{"compound": "Ba3VSe5", "space_group": "P63/mcm", "method": "r2SCAN+rVV10", "energy of formation [eV/atom]": -1.88}
{"compound": "Na7Bi3Nb4O21", "space_group": "R3", "method": "r2SCAN", "energy of formation [eV/atom]": -2.07}
{"compound": "Mn3Ta7O20", "space_group": "Cmmm", "method": "r2SCAN", "energy of formation [eV/atom]": -2.87}
{"compound": "Na2PtSe2", "space_group": "Cmc21", "method": "r2SCAN+rVV10", "energy of formation [eV/atom]": -0.95}
{"compound": "HfTiO4", "space_group": "P21/c", "method": "r2SCAN", "energy of formation [eV/atom]": -3.52, "expt.": "HfTiO4 (orthorhombic alpha-PbO2 type, disordered, Pbcn): formation enthalpy = -2034 kJ/mol (powder, 298 K, oxide-melt solution calorimetry with tabulated oxide enthalpies)"}
{"compound": "K2Na2Nd4Nb2O13", "space_group": "C2/c", "method": "r2SCAN", "energy of formation [eV/atom]": -3.06}
{"compound": "stannite Cu2CdGeTe4", "method": "HSE06+D3", "energy of formation [eV/atom]": -0.21}
{"compound": "LaYb3H9", "space_group": "P3m1", "method": "r2SCAN", "energy of formation [eV/atom]": -0.69}